r²SCAN gives NaPt3Cd2H (P4/mmm) a density ρ of 13.25 g/cm3, an energy above the lowest-energy combination of other phases of 149 meV/atom, an atomisation energy per atom of 3.50 eV atom⁻¹ and a DOS at EF of 0.22 per eV per atom.
r²SCAN predicts that NaAgF4 (I4/mcm) (temperature: 300) has a four-phonon (4ph) share of scattering among the phonons responsible for heat transport at 300 K from the Peierls–Boltzmann equation in r2SCAN of 17 % and a phonon MFP at 50% of cumulative κL at 300 K from the Boltzmann transport equation with r2SCAN of 10.4 nm.
r²SCAN gives trigonal LiCeNi2P2 (P-3m1, no. 164) a total magnetic moment per atom of 0.00 μB/atom.
HSE predicts that trigonal NaLiZnSe2 (P3m1, no. 156) has a mean atomic volume of 21.2 Å³/atom.
r²SCAN gives tetragonal ScAu2Be2 (I4/mmm, no. 139) a density ρ of 9.87 g/cm3, an atomisation energy per atom of 4.07 eV atom⁻¹ and a DOS at EF of 0.444 per eV per atom.
r²SCAN predicts that hexagonal LuReC2 (P6_3/mmc, no. 194) has a formation enthalpy of -0.31 eV atom⁻¹.
r²SCAN gives orthorhombic VNi2Ir (Pmmn, no. 59) a mean atomic volume of 11.9 Å³/atom.
HSE predicts that orthorhombic zirconium nitride iodide (ZrNI) (Ama2, no. 40) has a theoretical smallest direct gap of 2.34 eV.
r²SCAN predicts that trigonal LaBiHI2 (P-3m1, no. 164) has a total magnetic moment per atom of 0.00 μB/atom.
Measurements on ZnTe (F-43m) find a volume of 28.08 Å³/atom (diffraction). r2SCAN+rVV10 predicts that B1 zinc telluride has a mean atomic volume of 23.1 Å³/atom.
r²SCAN predicts that tetragonal SrCuP (P4/nmm, no. 129) has a theoretical energy gap of 0.00 eV.
r²SCAN gives monoclinic NaScCr2O8 (C2/m, no. 12) a formation enthalpy of -2.33 eV atom⁻¹.
r2SCAN+rVV10 predicts that cubic RbTlCl2 (Fm-3m, no. 225) has a min. optical phonon freq. (Γ point) of 55 cm-1, a frequency of the highest optical mode at the Γ point (LO–TO splitting included) of 178 cm-1 and a mean polar phonon frequency of 65 cm-1.
r2SCAN+rVV10 predicts that tetragonal AcTaO4 (I4_1/a, no. 88) has a density ρ of 8.65 g/cm3 and an atomisation energy per atom of 7.48 eV atom⁻¹.
r²SCAN predicts that cubic LuRu (Pm-3m, no. 221) has a total magnetic moment per atom of 0.00 μB/atom.
Experiment gives AgI (P63mc) a band gap of 2.8 eV. HSE gives AgI (P63/mmc) a theoretical smallest direct gap of 2.17 eV.
r²SCAN gives rhombohedral BaAuBH4 (R3m, no. 160) a total magnetic moment per atom of 0.00 μB/atom.
r²SCAN gives orthorhombic LaBi2TaO7 (Imma, no. 74) a largest principal effective mass of holes of 17.18 m_0, an energy separation between the highest and second-highest valence bands at the VBM k-point of 0.38 eV, a smallest splitting between the lowest and next conduction bands near the conduction band minimum of 0.10 eV, a smallest energy separation to the next band among states near the valence band maximum of 0.25 eV, an energy separation between the CBM and the opposite-spin conduction band edge of 0.00 eV and a magnitude of the exchange splitting of the valence band edge of 0.00 eV.
r²SCAN gives tetragonal CeY2O4Cl2 (I4/mmm, no. 139) a theoretical energy gap of 2.45 eV.
r2SCAN+rVV10 predicts that cubic Mn3As2 (Pn-3m, no. 224) has an electron density-of-states effective mass of 2.27 m_0, a lightest principal electron mass of 1.05 m_0, an electron effective mass in the heaviest direction of 1.05 m_0, an energy of the next band above the CBM at the same k-point, relative to the CBM of 0.54 eV, a valence-band DOS effective mass of 6.76 m_0 and a lowest hole effective mass in any crystal direction of 1.30 m_0.
r2SCAN, with a core hole gives tetragonal TmRh4Al (I4/mmm, no. 139) (element: Al) a site-averaged aluminum 2p3/2 XPS binding energy calculated with a core hole of 71.90 eV and a site-to-site spread in Al 2p3/2 binding energy (max − min) of 0.00 eV.
r2SCAN+rVV10 gives orthorhombic Ba2SrI6 (Immm, no. 71) a density ρ of 4.58 g/cm3, an energy above the lowest-energy combination of other phases of 45 meV/atom and an atomisation energy per atom of 3.68 eV atom⁻¹.
r2SCAN+rVV10 predicts that orthorhombic GeP2S (Pmn2_1, no. 31) has a total magnetic moment per atom of 0.00 μB/atom.
r2SCAN+U+V (U and V by linear response) gives tetragonal Ca2MnZnSb2F2 (P-4m2, no. 115) (element: Mn) a r2SCAN+U+V max. site moment of 4.42 μB.
GGA-PBEsol predicts that CuSeS (P213) (wavelength: 633, thickness: 200) has a CIE 1976 a,b chroma of 8, a solar absorptance of a flat surface of 54 %, a daylight transmittance at a film thickness of 200 nm of 0.0 %, a width of the hyperbolic energy window of 0.00 eV and a reflectance contrast between polarisations at 633 nm of 0 points.
r²SCAN gives monoclinic Th2Al2C3 (C2/m, no. 12) (wavelength: 633, thickness: 10) a smallest principal plasma frequency ħω_p of 1.33 eV, a reflectance R at λ = 633 nm of 48 %, a −ε′/ε″ (633 nm) of 0.00, a lightness in CIE L*a*b* colour space of 72, an a* (CIE 1976 L*a*b*) of 2 and a CIELAB yellow-blue coordinate b* of 2.
GGA-PBEsol gives ThPa3Co4Sn4 (I-42m) a resistivity of a square wire of width 8 nm at 300 K of 206.7 micro-ohm cm.
r²SCAN gives tetragonal Pd5InAs (P4/mmm, no. 123) a r2SCAN resistivity of a square wire of width 8 nm at 300 K of 39.8 micro-ohm cm.
GGA-PBEsol predicts that Mg3Pd3GeSb2 (Imm2) has a mean atomic volume of 19.7 Å³/atom.
r²SCAN predicts that hexagonal bismuth monophosphide (BiP) (P6_3mc, no. 186) has a formation enthalpy of 0.13 eV atom⁻¹.
Boltzmann equation in PET-OMat, on a structure that the potential relaxed and DFT didn't gives BaZr(BO3)2 (R-3) (temperature: 300) an average lattice thermal conductivity at 300 K from the Boltzmann transport equation with a machine-learned potential of 1.80 W/m·K, a largest eigenvalue of the κl tensor at 300 K (MLIP + BTE) of 2.00 W/m·K, a phonon thermal conductivity κph in the direction where it is lowest, from the Boltzmann equation with an ML potential at 300 K of 1.41 W/m·K, a lattice thermal conductivity anisotropy ratio κ_max/κ_min at 300 K (BTE, machine-learned potential) of 1.42, an isotropic average of κl at 300 K in the absence of isotopic disorder (MLFF-based Boltzmann transport calculation) of 1.83 W/m·K and an average fractional linewidth Γ/ω at T = 300 K from the phonon BTE with an ML potential of 5.4 %.
GGA-PBEsol gives CaAgP (P-62m) a PBEsol temperature derivative of pressure at constant volume and 300 K of 3.89 MPa/K.